Computed values

crystal & space group & case & theory & remark & result & measured \\
\hline
A15 V$_{3}$Au & - & antimony atom occupying a gold lattice site, 12.5% Sb-doped & PBEsol & - & density of states within about 0.4 eV of the Fermi level 1.318 states/eV per atom & - \\
tetragonal FeSi$_{2}$ & - & aluminum atom occupying a silicon lattice site, site fraction 1/36 & PBEsol & - & density of states within about 0.4 eV of the Fermi level 0.382 states/eV per atom & - \\
tetragonal HfNi$_{2}$Si$_{2}$ (hafnium nickel silicide) & I4/mmm & - & SG4 & - & density of states within about 0.4 eV of the Fermi level 0.560 states/eV per atom & - \\
Mn3Co2Pt3Ni4 & P4mm & Ag substituting for Ni (next to 4 Mn, 4 Ni and 4 Pt), 25% Ag & AM05 & - & density of states within about 0.4 eV of the Fermi level 1.109 states/eV per atom; spin polarisation near the Fermi level -18.58 %; net spin moment of the cell 16.34 μB; largest spin moment on one atom 3.743 μB & - \\
Ag3SbTe4 & C2/m & neutral Te vacancy (next to 5 Ag and 1 Sb), 24-atom cell & r2SCAN+SOC & - & density of states within about 0.4 eV of the Fermi level 0.416 states/eV per atom & - \\
tetragonal intermetallic Ag$_{12}$Ga$_{3}$Sn & P4/mmm & lead atom occupying a gallium lattice site (site 2 of 2), site fraction 1/6 & HSE12s & doubtful: it relaxed to a cell whose proportions differ from the given one's by over 8% & density of states within about 0.4 eV of the Fermi level 0.245 states/eV per atom & - \\
Heusler Co2MnGa & Fm-3m & Ir substituting for Ga, 1 in 8 & r2SCAN & - & density of states within about 0.4 eV of the Fermi level 0.755 states/eV per atom; spin polarisation near the Fermi level -0.58 %; net spin moment of the cell 41.35 μB; largest spin moment on one atom 3.156 μB & - \\
monoclinic In$_{4}$Ga$_{2}$As$_{3}$Sb$_{3}$ & Pm & neutral antisite antimony on the arsenic sublattice (site 3 of 3), calculated in a cell of 24 atoms & HSE12s & - & density of states within about 0.4 eV of the Fermi level 0.039 states/eV per atom & - \\
Sc3IrGa5 & P31m & neutral Ir-on-Sc antisite, 27-atom cell & r2SCAN & - & density of states within about 0.4 eV of the Fermi level 0.345 states/eV per atom & - \\
orthorhombic intermetallic NbVW & Imma & neutral tungsten monovacancy, calculated in a cell of 36 atoms & rev-vdW-DF2 & - & density of states within about 0.4 eV of the Fermi level 0.803 states/eV per atom & - \\
tetragonal intermetallic Hf$_{2}$VIn & P4/mmm & tantalum atom occupying a vanadium lattice site, site fraction 1/8 & HISS & doubtful: the cells may be in different spin or electronic states, so their differences needn't come from the stated change & density of states within about 0.4 eV of the Fermi level 0.469 states/eV per atom & - \\
tetragonal intermetallic Ca$_{2}$ZnGa$_{4}$Al$_{3}$ & P-4m2 & - & r2SCAN & - & density of states within about 0.4 eV of the Fermi level 0.197 states/eV per atom & - \\
PtSeTe & P21/m & neutral Se vacancy, 24-atom cell & PBEsol & - & density of states within about 0.4 eV of the Fermi level 0.382 states/eV per atom & - \\
tetragonal Sr$_{2}$Pd$_{4}$Ge$_{3}$Si & P-4m2 & - & HSE06 & - & density of states within about 0.4 eV of the Fermi level 0.404 states/eV per atom & - \\
bilayer manganite Sr$_{2}$LaMn$_{2}$O$_{7}$ & - & - & PBEsol & - & density of states within about 0.4 eV of the Fermi level 0.148 states/eV per atom; spin polarisation near the Fermi level 23.34 %; largest spin moment on one atom 2.798 μB & ordered moment = 2.63 μB (bilayer Ruddlesden-Popper, tetragonal, type-A AFM, for Mn, 20 K, single crystal neutron diffraction) \\
cubic intermetallic Ti$_{6}$Ir$_{7}$Al$_{16}$ & Fm-3m & sodium atom occupying a titanium lattice site, site fraction 1/6 & MS-PBEl & - & density of states within about 0.4 eV of the Fermi level 0.552 states/eV per atom & - \\
hexagonal intermetallic CaNi$_{3}$Al$_{2}$ & P6/mmm & barium atom occupying a calcium lattice site, site fraction 1/6 & rev-vdW-DF2 & - & density of states within about 0.4 eV of the Fermi level 0.455 states/eV per atom & - \\
orthorhombic intermetallic CaIrGa$_{4}$ & Pmma & germanium atom occupying a gallium lattice site (next to 2 Ca, 8 Ga and 2 Ir), site fraction 1/16 & r2SCAN & - & density of states within about 0.4 eV of the Fermi level 0.186 states/eV per atom & - \\
Cr3Si-type Mo$_{3}$Al & - & lead atom occupying a molybdenum lattice site, site fraction 1/24 & SG4 & - & density of states within about 0.4 eV of the Fermi level 0.544 states/eV per atom & - \\
tetragonal intermetallic Ta$_{8}$Al & I4/mmm & neutral tantalum monovacancy (next to 2 Al and 12 Ta), calculated in a cell of 27 atoms & HSE06 & - & density of states within about 0.4 eV of the Fermi level 0.810 states/eV per atom & - \\
hexagonal intermetallic Ba$_{2}$Sr$_{3}$Al$_{5}$Sn & P-6m2 & - & HSE12s & - & density of states within about 0.4 eV of the Fermi level 0.290 states/eV per atom & - \\
tetragonal intermetallic Ta$_{2}$Co & I4/mcm & tungsten atom occupying a tantalum lattice site, site fraction 1/16 & LDA & - & density of states within about 0.4 eV of the Fermi level 0.928 states/eV per atom & - \\
orthorhombic intermetallic Ni$_{3}$PdCu & Cmcm & - & PBEsol & - & density of states within about 0.4 eV of the Fermi level 1.389 states/eV per atom; spin polarisation near the Fermi level -53.86 %; shear modulus (Hill average) 82.23 GPa; Young's modulus (Hill average) 217.9 GPa; highest zone-centre vibration of the computed cell 275.9 cm⁻¹; largest spin moment on one atom 0.714 μB & - \\
orthorhombic Sc$_{3}$P (scandium phosphide) & Pnma & neutral phosphorus monovacancy, calculated in a cell of 32 atoms & HLE17 & - & density of states within about 0.4 eV of the Fermi level 1.312 states/eV per atom & - \\
211 MAX phase Nb$_{2}$AlC & - & platinum atom occupying a niobium lattice site, site fraction 1/16 & r2SCAN & - & density of states within about 0.4 eV of the Fermi level 0.370 states/eV per atom & - \\
trigonal NbPt$_{3}$S$_{8}$ (niobium platinum sulfide) & P-3m1 & - & HSE06+D3(BJ) & - & density of states within about 0.4 eV of the Fermi level 0.265 states/eV per atom; elastic constant C11 134.1 GPa; elastic constant C12 102.6 GPa; elastic constant C13 31.08 GPa; elastic constant C33 40.75 GPa; elastic constant C44 26.54 GPa & - \\
monoclinic CaLa$_{2}$SnN (calcium lanthanum tin nitride) & P2/m & manganese atom occupying a tin lattice site, site fraction 1/6 & r2SCAN+rVV10 & - & density of states within about 0.4 eV of the Fermi level 0.431 states/eV per atom; spin polarisation near the Fermi level -15.03 %; net spin moment of the cell 3.927 μB; largest spin moment on one atom 4.832 μB & - \\
Sr2Zn5Sn3 & Cmm2 & Ba substituting for Sr (next to 4 Sn and 12 Zn), 1 in 6 & PBEsol & - & density of states within about 0.4 eV of the Fermi level 0.286 states/eV per atom & - \\
Hf3Zn3N & Fd-3m & - & rev-vdW-DF2 & - & density of states within about 0.4 eV of the Fermi level 0.583 states/eV per atom & - \\
cubic BaAuGe (barium gold germanide) & P2$_{1}$3 & aluminum atom occupying a germanium lattice site, site fraction 1/8 & r2SCAN+SOC & - & density of states within about 0.4 eV of the Fermi level 0.454 states/eV per atom & - \\
WV2O6 & P42/mnm & Sn substituting for W, 1 in 4 & PBEsol & - & density of states within about 0.4 eV of the Fermi level 0.532 states/eV per atom; spin polarisation near the Fermi level 61.85 %; net spin moment of the cell 13.61 μB; largest spin moment on one atom 1.301 μB & - \\
delta-AuSn & - & sodium atom occupying a tin lattice site, site fraction 1/16 & r2SCAN+SOC & - & density of states within about 0.4 eV of the Fermi level 0.320 states/eV per atom & - \\